Calculated properties

compound; space group; functional; result; lab value
triclinic Ca7Ge4Cl28; P-1; HSE06; calculated smallest direct gap 5.00 eV; -
1T-ZrSe2; P-3m1; HSE06; calculated smallest direct gap 1.80 eV; smallest direct gap 1.61 eV
triclinic AlCrP2O2N4; P-1; HSE06; calculated smallest direct gap 3.79 eV; -
orthorhombic Be5Te4Se; Imm2; HSE06; calculated smallest direct gap 2.55 eV; -
monoclinic Sr2Cu(PO4)2; C2/m; r2SCAN+U; "calculated smallest direct gap 2.55 eV; bandgap calculated with spin–orbit coupling (SOC) 2.48 eV"; -
K8Al2O7; Pa-3; HSE06; calculated smallest direct gap 3.38 eV; -
orthorhombic ZnSn2O5; Pmn21; HSE06; "calculated smallest direct gap 3.00 eV; D_calc 6.66 g/cc; E_compound − E_competing phases 18 meV atom⁻¹"; -
rhombohedral Cu3VSeS3; R3m; HSE06; "calculated smallest direct gap 2.28 eV; bandgap calculated with spin–orbit coupling (SOC) 1.88 eV"; -
Ga2GeSe; I-42d; HSEsol; "calculated smallest direct gap 1.23 eV; D_calc 5.20 g/cc; E_compound − E_competing phases 1 meV atom⁻¹"; -
Bi2MoO6; Aea2; HSE06; "calculated smallest direct gap 3.51 eV; D_calc 7.85 g/cc; E_compound − E_competing phases -4 meV atom⁻¹"; Bi2MoO6 (γ, Pca21): density 8.26 g/cm³ (observed density)
rhombohedral Bi2Hg3O6; R-3c; HSE06; calculated smallest direct gap 3.58 eV; -
monoclinic K3AgAl4O8; P21/c; HSE06; calculated smallest direct gap 3.86 eV; -
GaTa3N6; Cmc21; r2SCANh; "calculated smallest direct gap 2.10 eV; bandgap calculated with spin–orbit coupling (SOC) 1.89 eV; D_calc 10.91 g/cc; E_compound − E_competing phases 159 meV atom⁻¹"; -
Cr2SiO5; I41/amd; HSE06; calculated smallest direct gap 4.91 eV; -
BeZn8As6; Cmm2; HSE06; calculated smallest direct gap 0.61 eV; -
orthorhombic BeAl2GeN4; Pmn21; HSE06; "calculated smallest direct gap 5.27 eV; bandgap calculated with spin–orbit coupling (SOC) 5.27 eV; D_calc 4.06 g/cc; E_compound − E_competing phases 21 meV atom⁻¹"; -